hybrid DFT (HSE06) gives a slab model of the (110) surface of InMnI₃ (thickness: approx. 8 Å, indexing: ordered cell, substitution: Br for outermost I) a calculated bandgap of 3.01 eV.
DFT-LDA gives an InAl₄N₂P₃(112̄0) slab (space group R3m) (5.5 Å slab) a calculated bandgap of 0.69 eV.
hybrid DFT (HSE06) predicts that Na₄CdAs₂ (space group R3̄m) has a calculated bandgap of 1.04 eV.
HISS predicts that Ag2GeSSe2 (space group Cmc21) has a calculated bandgap of 1.56 eV.
DFT (r2SCAN) predicts that ScAgSn (space group P6̄m2) has a calculated bandgap of 0.00 eV.
BLYP predicts that MgAg₅ (space group Amm2) has a calculated bandgap of 0.00 eV.
TASK predicts that MgBeGe₂P₄ (space group C2) has a calculated bandgap of 1.82 eV.
When TaSe2 (phase not stated) is measured, the band gap is 0 eV (a metal, no gap). HSE06+D3(BJ) gives 1T-TaSe2 (space group P-3m1) a calculated bandgap of 0.00 eV.
GAM predicts that the (110) surface of Ba2CdP2 (space group Cmc21) (12.9 Å film) has a calculated bandgap of 0.74 eV.
sX-LDA predicts that Mg₆RhAg (space group I4/mmm) has a calculated bandgap of 0.00 eV.
hybrid DFT (HSE06) gives AgPbTeF (space group P4/nmm) a calculated bandgap of 1.50 eV.
Experimentally, bulk SrS (Fm-3m) has a band gap of 4.1 eV (298 K). DFT (PBEsol) predicts that the (001) surface of rock-salt SrS (space group Fm-3m) (14.9 Å film) has a calculated bandgap of 2.35 eV.
DFT (PBEsol) gives the (010) surface of Ti2Mo2CN (space group Imm2) (6.3 Å film) a calculated bandgap of 0.00 eV.
hybrid DFT (HSE06) gives Sr2CaPbSe4 (space group P2/m) a calculated bandgap of 2.92 eV.
DFT (r2SCAN) gives Ni₃Te₂Se₄ (space group C2/m) a calculated bandgap of 0.00 eV.
hybrid DFT (HSE06) predicts that the (001) surface of CaPd4P2 (space group P42/mnm) (5.5 Å film) has a calculated bandgap of 0.00 eV.
hybrid DFT (HSE06) gives PbPo (space group Fm-3m) a calculated bandgap of 0.68 eV.
hybrid DFT (HSE06) predicts that a La₂Si₂O₇(1 1 0) slab (space group C2/m) (5.7 Å slab) has a calculated bandgap of 4.99 eV.
hybrid DFT (HSE06) gives ScCo₂Al (space group Pm3̄m) a calculated bandgap of 0.00 eV.
hybrid DFT (HSE06) gives a MoPtPd(1 1 0) slab (space group Imm2) (11.2 Å slab) a calculated bandgap of 0.00 eV.
DFT (PBEsol) gives Mn3Fe5 (space group R-3m) (remark: not the ground state; doubtful) a calculated bandgap of 0.00 eV.
hybrid DFT (HSE06) predicts that Hf₂CuNi₅ (space group Pmm2) has a calculated bandgap of 0.00 eV.
hybrid DFT (HSE06) predicts that an In₂SnTeO₈(0 1 0) slab (space group Cmmm) (3.5 Å slab) has a calculated bandgap of 2.44 eV.
Measurements on PbFe0.5Nb0.5O3 (perovskite, Cm) find a band gap of 2.55 eV (powder, UV-Vis spectroscopy). DFT (r2SCAN) predicts that Pb₂FeNbO₆ (space group Fm3̄m) has a calculated bandgap of 1.06 eV.
optB88-vdW predicts that an InGaAl₂P₄(1 0 0) slab (space group I4̄2m) (11.1 Å slab) has a calculated bandgap of 1.31 eV.
HISS gives CuCdAlTe3 (space group Cm) a calculated bandgap of 1.87 eV.
hybrid DFT (HSE06) gives a Ti₄AlSb(1 1 0) slab (space group C2/m) (3.4 Å slab) a calculated bandgap of 0.00 eV.
As measured, CdTe (F-43m) has a band gap of 1.45 eV (298 K). M06-SX predicts that rock-salt CdTe (space group Fm3̄m) has a calculated bandgap of 0.00 eV.
DFT (PBEsol) predicts that a SrNiSiN(1 0 0) slab (space group P4/nmm) (3.7 Å slab) has a calculated bandgap of 0.00 eV.
hybrid DFT (HSE06) gives a Sb₂OS₂(1 1 0) slab (space group Cmc2₁) (7.4 Å slab) a calculated bandgap of 2.94 eV.
In the lab, AgScO2 (R-3m) shows an optical gap of 3.8 eV (powder, diffuse reflectance). HISS predicts that AgScO₂ (space group C2/m) has a calculated bandgap of 4.26 eV.
DFT (r2SCAN) gives LuMn₂Ge₂ (space group I4/mmm) a calculated bandgap of 0.00 eV.